{"compound": "AlAs4In4N", "space_group": "Cm", "method": "r²SCAN", "volume per atom [A^3/atom]": 24}
{"compound": "ZrW2", "space_group": "Fd-3m", "system": "-1.2% biaxial strain in the (001) plane", "method": "MACE-MPA-0 (machine-learned potential)", "volume per atom [A^3/atom]": 19, "observed": "unstrained ZrW2 (Fd-3m): volume 18.40 Å³/atom (diffraction)"}
{"compound": "AsHfI", "space_group": "P3m1", "system": "biaxially strained by -2% in the (0001) plane", "method": "GW (G0W0 from PBE)", "calculated Eg [eV]": 1.5}
{"compound": "WRuP2I2", "space_group": "P-6m2", "method": "rev-vdW-DF2", "average DOS within approximately ±0.2 eV of the Fermi level [states/eV per atom]": 0.794}